DFT results

With rVV10, we obtain for monoclinic HfV2SnS8 in P2/m, #10 a lowest zone-centre optic mode frequency (negative when imaginary) of -120.3 cm⁻¹. Calculations on Ta2Co7 in C2/m with rMS-RPBEl yield a magnetization M of 0.88 μB/atom. With r2SCAN+rVV10, we obtain for orthorhombic ordered Ga0.5Sc0.5B3N4 in Pmm2, #25 (at 1 GPa) an a of 2.657 Å, a cell length b of 11.80 Å, a lattice parameter c of 4.908 Å, a crystallographic density Dx of 3.146 g cm⁻³, an average nearest-neighbor distance of 1.515 Å and a mean bond length between the Sc site and its 3 nearest neighbours of 1.804 Å. With HSE06 hybrid DFT, we obtain for tetragonal Fe5Pt4Ni in P4/mmm, #123 (-0.75% [001] uniaxial strain) a magnetization M of 1.92 μB/atom. Calculations on monoclinic GaBr2I in C2/m, #12 (same cell size and shape as ScBr2I) with r2SCAN meta-GGA yield a theoretical E_gap of 2.08 eV. With revTPSS, we obtain for tetragonal ordered In0.5Al0.5Se in P4/mmm, #123 a theoretical E_gap of 0.00 eV. Calculations on hexagonal Zr4SnC2Se in P-6m2, #187 ((0001) in-plane biaxial strain of -2.25%) with DFT (PBEsol) yield a density of electronic states g(E) within roughly 0.2 eV on either side of the Fermi level of 0.296 states/eV per atom, an energy relative to the unstrained structure of 14.72 meV atom⁻¹ and an average of the two in-plane principal stresses (tension taken as positive) of -6.630 GPa. With DFT (PBEsol), we obtain for tetragonal Al2SSe2 in I4_1md, #109 (-2.4% [110] uniaxial strain) a theoretical E_gap of 2.45 eV. Calculations on monoclinic Rh2Ir4In7Sn in Pm, #6 with PET-OMat-S (machine-learned potential) yield a volume per atom of 21.1 Å³/atom. Calculations on trigonal Er2CCl2 in P-3m1, #164 with rVV10 yield a largest atomic spin magnetic moment of 2.832 μ_B. Calculations on monoclinic La4N2O3 in C2/m, #12 with SevenNet-l3i5 (machine-learned potential) yield a bulk modulus B0 of 84 GPa. Calculations on cubic Mg6BiSbN in F-43m, #216 ((001) biaxial strain, ε∥ = +3%, ε⊥ = 0) with LAK yield a theoretical E_gap of 0.00 eV. With r2SCAN meta-GGA, we obtain for Na2Pt3O4 in Immm (on the lattice of Na2Pd3O4) a theoretical E_gap of 0.57 eV. With GW (G0W0 from HSE06), we obtain for monoclinic Ta2O5 in C2/m, #12 (+2.4% [001] uniaxial strain) a theoretical minimum direct band gap of 5.809 eV. In the lab, unstrained Ta2O5 (Amm2) shows a band gap of 4.0 eV (powder, diffuse reflectance). Calculations on orthorhombic Sr3Cd2Sn2 in Immm, #71 with r2SCAN meta-GGA (remark: doubtful: it includes the strain energy of another functional's geometry) yield a formation enthalpy of -0.59 eV/atom. Calculations on tetragonal YLuBi in P4/nmm, #129 with PET-OMAD-S (machine-learned potential) yield a lowest zone-centre optic mode frequency (negative when imaginary) of 49.11 cm⁻¹. With DD-r2SCANH, we obtain for orthorhombic Mg2AsN3 in Cmc2_1, #36 (+2.25% [100]/[001] shear strain) a theoretical E_gap of 4.92 eV. With DFT (PBEsol), we obtain for SbTaO4 in Cmc21 a volume per atom of 13.7 Å³/atom. In the lab, SbTaO4 (Pnna) shows a volume of 13.37 Å³/atom (diffraction). With optB88-vdW, we obtain for cubic Ti3Ge in Pm-3n, #223 a volume per atom of 15.9 Å³/atom. With HSE06 hybrid DFT, we obtain for rhombohedral BiAlO3 in R3c, #161 an electron effective mass of 0.36 m₀. With HSE06 hybrid DFT, we obtain for trigonal V3WTi2C6 in P-3m1, #164 a theoretical E_gap of 0.00 eV. With DFT (PBEsol), we obtain for tetragonal ordered Ga0.6In0.4P0.4Sb0.6 in I-4m2, #119 a volume per atom of 27.2 Å³/atom. Calculations on Ba6ZrO8 in Fm-3m with rigid-ion Morse (force field) yield a volume per atom of 21.1 Å³/atom. Calculations on monoclinic Na2LaScTe4 in P2/m, #10 with DFT (PBEsol) yield a transverse acoustic velocity vT in polycrystalline form of 1.900 km/s and a Debye temperature from elastic constants of 200.3 K.